Computed values

At the PBEsol level, a Si-for-C substitution (site 1 of 2) in ZnSrC2N4 [P21/m] (1 in 8) shows a calculated maximum bandgap in the neighbourhood of the Fermi energy of 1.875 eV and a calculated energy gap between occupied and unoccupied states of 1.875 eV.
According to LDA, an As-for-Se substitution (site 1 of 2) in ordered ZnSe0.5Te0.5 [P1] (1 in 8) has a calculated maximum bandgap in the neighbourhood of the Fermi energy of 0.861 eV and a calculated energy gap between occupied and unoccupied states of 0.000 eV. In experiments on undoped ZnSe0.5Te0.5 (alloy, F-43m), the band gap is 2.12 eV.
According to HSE06, CuCNS [P63mc] has a calculated maximum bandgap in the neighbourhood of the Fermi energy of 3.195 eV and a calculated energy gap between occupied and unoccupied states of 3.195 eV. In the lab, it shows a band gap of 3.6 eV.
At the r2SCAN50 level, a neutral vanadium-on-Te antisite in VCu3Se2Te2 [Cmm2] (32-atom cell) (remark: doubtful: the cells may be in different spin or electronic states, so their differences needn't come from the stated change) shows a calculated maximum bandgap in the neighbourhood of the Fermi energy of 1.673 eV and a calculated energy gap between occupied and unoccupied states of 1.673 eV.
At the BLYP level, a Fe-for-W substitution in scheelite calcium tungstate (25% Fe) shows a calculated maximum bandgap in the neighbourhood of the Fermi energy of 1.064 eV and a calculated energy gap between occupied and unoccupied states of 1.064 eV.
According to r2SCAN, Sn substituting for P (site 2 of 2) in Al7P4As3 [C2] (1 in 8) has a calculated maximum bandgap in the neighbourhood of the Fermi energy of 0.889 eV and a calculated energy gap between occupied and unoccupied states of 0.000 eV.
According to LC-ωPBE, a Sn-for-In substitution (site 2 of 4) in In4NAs3 [P21] (1 in 16) has a calculated maximum bandgap in the neighbourhood of the Fermi energy of 3.154 eV, a calculated energy gap between occupied and unoccupied states of 3.154 eV, a total spin moment ms of the cell of 1 μB and a largest atomic spin magnetic moment of 0.168 μB.
At the DD-r2SCANH+SOC level, CuCsS4 [P212121] shows a calculated maximum bandgap in the neighbourhood of the Fermi energy of 3.629 eV and a calculated energy gap between occupied and unoccupied states of 3.629 eV.
According to DD-RSH-CAM, alpha-silver gallium oxide [R-3m] has a calculated maximum bandgap in the neighbourhood of the Fermi energy of 2.559 eV and a calculated energy gap between occupied and unoccupied states of 2.559 eV. Experimentally, AgGaO2 (R-3m) has an optical gap of 2.38 eV (optical onset).
According to HISS, a Br-for-O substitution (site 1 of 3) in silica [C2/c] (2.78% Br) has a calculated maximum bandgap in the neighbourhood of the Fermi energy of 3.479 eV, a calculated energy gap between occupied and unoccupied states of 3.456 eV, a total spin moment ms of the cell of 1 μB and a largest atomic spin magnetic moment of 0.140 μB. When undoped SiO2 (phase not stated) is measured, the band gap is 9.0 eV (indirect).
At the HSE06 level, a neutral Cs-on-K antisite (site 1 of 2) in YK2CsI6 [R3] (30-atom cell) shows a calculated maximum bandgap in the neighbourhood of the Fermi energy of 4.560 eV and a calculated energy gap between occupied and unoccupied states of 4.560 eV.
At the HSE06 level, ordered Cd0.75Hg0.25Se0.5Te0.5 [Amm2] shows a calculated maximum bandgap in the neighbourhood of the Fermi energy of 0.835 eV and a calculated energy gap between occupied and unoccupied states of 0.835 eV.
According to PBEsol, an As-for-O substitution in Zn2KBO3Br2 [R32] (1 in 12) has a calculated maximum bandgap in the neighbourhood of the Fermi energy of 1.841 eV and a calculated energy gap between occupied and unoccupied states of 0.452 eV. When undoped Zn2KBO3Br2 (R32) is measured, the optical gap is 5.93 eV (UV absorption).
According to TPSS, a neutral Sb-on-Al antisite in ordered Ga0.5Al0.5P0.75Sb0.25 [C2] (32-atom cell) has a calculated maximum bandgap in the neighbourhood of the Fermi energy of 0.223 eV and a calculated energy gap between occupied and unoccupied states of 0.153 eV.
At the LAK level, Ba2RuH6 [Fm-3m] shows a calculated maximum bandgap in the neighbourhood of the Fermi energy of 2.329 eV and a calculated energy gap between occupied and unoccupied states of 2.329 eV.
At the PBEsol level, a Ga-for-In substitution (site 1 of 4) in AlIn2As3 [P1] (1 in 12) shows a calculated maximum bandgap in the neighbourhood of the Fermi energy of 0.282 eV and a calculated energy gap between occupied and unoccupied states of 0.282 eV.
According to HSE06, HgP2 [Pna21] has a calculated maximum bandgap in the neighbourhood of the Fermi energy of 1.936 eV and a calculated energy gap between occupied and unoccupied states of 1.936 eV.
According to PBEsol, K2CN2 [C2/m] has a calculated maximum bandgap in the neighbourhood of the Fermi energy of 3.384 eV and a calculated energy gap between occupied and unoccupied states of 3.384 eV.
At the HSE06 level, a neutral Te-on-Se antisite in ordered CdS0.25Se0.25Te0.5 [P-4m2] (32-atom cell) shows a calculated maximum bandgap in the neighbourhood of the Fermi energy of 1.374 eV and a calculated energy gap between occupied and unoccupied states of 1.374 eV.
At the HSE06 level, the neutral Li interstitial in ordered ZnSe0.8Te0.2 [Imm2] (30-atom cell) shows a calculated maximum bandgap in the neighbourhood of the Fermi energy of 1.904 eV and a calculated energy gap between occupied and unoccupied states of 0.000 eV.
At the HSE06+D3(BJ) level, a Cd-for-Si substitution in silicon disulfide [P21/c] (1 in 12) shows a calculated maximum bandgap in the neighbourhood of the Fermi energy of 2.884 eV and a calculated energy gap between occupied and unoccupied states of 2.884 eV.
At the r2SCAN level, a Fe-for-Mn substitution in MnLiCs2O4 [Cmc21] (1 in 4) shows a calculated maximum bandgap in the neighbourhood of the Fermi energy of 0.914 eV and a calculated energy gap between occupied and unoccupied states of 0.914 eV.
At the HSE12s level, a two-dimensional crystal of ordered W0.5Mo0.5SSe shows a calculated maximum bandgap in the neighbourhood of the Fermi energy of 2.087 eV and a calculated energy gap between occupied and unoccupied states of 2.087 eV.
At the B3LYP level, ordered In0.625Al0.375Sb [Cm] shows a calculated maximum bandgap in the neighbourhood of the Fermi energy of 1.032 eV and a calculated energy gap between occupied and unoccupied states of 1.032 eV.
According to revPBE0, GaKPo2 [I4/mcm] has a calculated maximum bandgap in the neighbourhood of the Fermi energy of 1.845 eV and a calculated energy gap between occupied and unoccupied states of 1.845 eV.
According to r2SCAN+D3(BJ)-ATM, HfSSe [P1] has a calculated maximum bandgap in the neighbourhood of the Fermi energy of 1.006 eV and a calculated energy gap between occupied and unoccupied states of 1.006 eV.
According to r2SCAN+rVV10, a neutral O monovacancy (site 2 of 6) in ordered Zr0.75Hf0.25O2 [Pmm2] (24-atom cell) has a calculated maximum bandgap in the neighbourhood of the Fermi energy of 2.898 eV and a calculated energy gap between occupied and unoccupied states of 1.160 eV.
According to DD-r2SCANH, a Ga-for-Si substitution (site 2 of 5) in GeSi5 [P-6m2] (1 in 40) (remark: doubtful) has a calculated maximum bandgap in the neighbourhood of the Fermi energy of 0.468 eV, a total spin moment ms of the cell of 0.000 μB and a largest atomic spin magnetic moment of 0.000 μB.
According to SCAN+rVV10, Na substituting for Ca (site 2 of 2) in Ca2ScAgTe4 [P2/m] (1 in 8) has a calculated maximum bandgap in the neighbourhood of the Fermi energy of 0.237 eV and a calculated energy gap between occupied and unoccupied states of 0.000 eV.
At the r2SCAN level, Ba3Si2As4 [C2/c] shows a calculated maximum bandgap in the neighbourhood of the Fermi energy of 1.043 eV and a calculated energy gap between occupied and unoccupied states of 1.043 eV.
At the HSE06 level, a neutral S monovacancy (site 2 of 5) in a sheet of ordered Sn0.8Ge0.2SSe (30-atom cell) shows a calculated maximum bandgap in the neighbourhood of the Fermi energy of 1.568 eV and a calculated energy gap between occupied and unoccupied states of 1.568 eV.
At the AK13 level, a W-for-Si substitution in orthorhombic silicon diselenide (1 in 16) shows a calculated maximum bandgap in the neighbourhood of the Fermi energy of 1.377 eV and a calculated energy gap between occupied and unoccupied states of 0.643 eV. When undoped SiSe2 (phase not stated) is measured, the band gap is 2.4 eV.